Simulation summary

MACE-MPA-0+D3(BJ) (machine-learned potential) run on Sc2InAlN4 (P2/m), -1% biaxial strain in the (001) plane finished: volume = 11 Å³ per atom
CHGNet 0.3.0 (machine-learned potential) run on AlGaPAs (Pmc21), at 1.5 GPa finished: volume = 22 Å³ per atom
DFT-PBEsol run on monoclinic Nb6C5, under biaxial strain of -2.4% in the (001) plane finished: volume = 12 Å³ per atom; vs measured: unstrained Nb6C5 (C2/m): volume 12.00 Å³/atom (diffraction)
DFT-PBE run on W2MoS9 (Cmmm), at 4.5 GPa finished: volume = 26 Å³ per atom
PET-OMat-S+D3(BJ) (machine-learned potential) run on tetragonal CuBiSeO (P4/nmm, #129), pressurized to 16 GPa finished: volume = 15 Å³ per atom
MEAM (force field) run on rhombohedral CoMn (R-3m, #166), uniaxially strained by +2% along [11-20] finished: volume = 12 Å³ per atom
RPBE run on CuW3 (Fm-3m) finished: volume = 15 Å³ per atom
Stillinger-Weber (force field) run on rhombohedral Hg5SeTe4 (R3m, #160) finished: volume = 33 Å³ per atom
non-SCC DFTB (tight binding) run on cubic SiO2 (P213, #198) finished: volume = 14 Å³ per atom; vs measured: volume 15.29 Å³/atom (diffraction)
MACE-MPA-0 (machine-learned potential) run on HfTiGe2 (Pmmn) (remark: doubtful) finished: volume = 18 Å³ per atom
WC run on tetragonal Al3AsSb2 (I-4m2, #119) finished: volume = 27 Å³ per atom
DFT (LDA) run on trigonal GeSc2Sb2Te7 (P3m1, #156) finished: volume = 29 Å³ per atom
rigid-ion Morse (force field) run on orthorhombic Zn2MgO3 (Imm2, #44), under biaxial strain of +0.8% in the (001) plane finished: volume = 12 Å³ per atom
DFT (r2SCAN) run on sinoite (Si2N2O) finished: volume = 12 Å³ per atom; vs measured: volume 11.76 Å³/atom (diffraction)
SevenNet-0 (machine-learned potential) run on PbFCl-type YOCl finished: volume = 17 Å³ per atom; vs measured: volume 16.75 Å³/atom (diffraction)
DFT-PBE run on orthorhombic Mo2W3 (Fmmm, #69), under biaxial strain of -1.2% in the (100) plane finished: volume = 16 Å³ per atom
r²SCAN+rVV10 run on trigonal CdGe2Cl6 (P-3m1, #164) finished: volume = 25 Å³ per atom
MACE-MPA-0 (machine-learned potential) run on rhombohedral SnNiCuAg (R3m, #160), pressurized to 5 GPa finished: volume = 15 Å³ per atom
DFT-PBEsol run on cubic Pd2LiSb (Fm-3m, #225) finished: volume = 16 Å³ per atom
DFT-PBE run on orthorhombic Zr3HfO8 (Amm2, #38), under biaxial strain of -1.5% in the (001) plane finished: volume = 11 Å³ per atom
DFT-PBEsol run on rhombohedral VZr4C5 (R-3m, #166), under biaxial strain of -0.75% in the (0001) plane finished: volume = 12 Å³ per atom
DFT-PBE run on orthorhombic Ga2YN3 (Cmcm, #63) finished: volume = 12 Å³ per atom
PET-OMAD-S (machine-learned potential) run on hexagonal TaMg14Ca (P-6m2, #187) finished: volume = 22 Å³ per atom
MS2 run on diamond-cubic Ge finished: volume = 23 Å³ per atom; vs measured: volume 22.63 Å³/atom (diffraction)
DFT-PBEsol run on orthorhombic Ti3Hf2SiCN3 (Imm2, #44), pressurized to 4.5 GPa finished: volume = 12 Å³ per atom
optB88-vdW run on SnO2 (C2/c) finished: volume = 17 Å³ per atom; vs measured: SnO2 (P42/mnm): volume 11.92 Å³/atom (diffraction)
GFN1-xTB (tight binding) run on Ge3Si5 (P3m1), -0.5% biaxial strain in the (0001) plane finished: volume = 23 Å³ per atom
PET-MAD-S 1.6 (machine-learned potential) run on cubic Al3YN4 (Pm-3m, #221) finished: volume = 10 Å³ per atom
DFT (r2SCAN) run on tetragonal Al5CuNbTi (P4/mmm, #123), under biaxial strain of -1% in the (001) plane finished: volume = 15 Å³ per atom
DFT (r2SCAN) run on tetragonal PbNi2LaSi (I4mm, #107) finished: volume = 19 Å³ per atom
DFT-PBE run on monoclinic ZrHfS4 (Pc, #7) finished: volume = 20 Å³ per atom
SevenNet-0 (machine-learned potential) run on ThOs2Si2 (I4/mmm), +3% uniaxial strain along [001] finished: volume = 18 Å³ per atom